CaO6PbTi2 (P4/mmm); DFT (PBE); volume 12.1 Å³/atom
tetragonal iron disilicide; DFT (PBEsol); volume 12.2 Å³/atom; vs experiment: volume 12.47 Å³/atom (diffraction)
CdGeNAs (P3m1), at 2 GPa; DFT (PBE); volume 19.7 Å³/atom
Ag2Al3Co2In3 (Pm), -1.5% (001) biaxial strain; vdW-DF-C09; volume 17.5 Å³/atom
CdF3HMg (Cmcm); PET-OMat-S (machine-learned potential); volume 13.1 Å³/atom
delafossite AgLuO2; DFT (PBEsol); volume 15.4 Å³/atom
PdPtTi6 (P4/mmm); SevenNet-0 (machine-learned potential); volume 16.3 Å³/atom
åkermanite-type FeO7Si2Sr2; PBE+U; volume 14.6 Å³/atom
MgCdTe2 (P3m1); DFT (PBEsol); volume 34.2 Å³/atom
Sn7Ge (P-43m), -1.5% biaxial strain in the (110) plane; DFT (PBE); volume 34.4 Å³/atom
AuNi2Sn (Pm-3m); r2SCAN meta-GGA; volume 14.5 Å³/atom
Co2NiPt (C2/m), +2.4% (001) biaxial strain; DFT (PBEsol); volume 12.0 Å³/atom
Hg2STe (P-4m2), +1% uniaxial deformation along [001]; PBE+D4+SOC; volume 30.2 Å³/atom
AgCl6K2Lu (Fm-3m), at a pressure of 2 GPa; PBE+D3; volume 27.3 Å³/atom
ClF2Fe2N (Pmmm); SevenNet-0 (machine-learned potential) (remark: not the ground state); volume 13.5 Å³/atom
N2OZr2 (P1), -3% uniaxial deformation along [001]; CHGNet 0.3.0 (machine-learned potential); volume 13.0 Å³/atom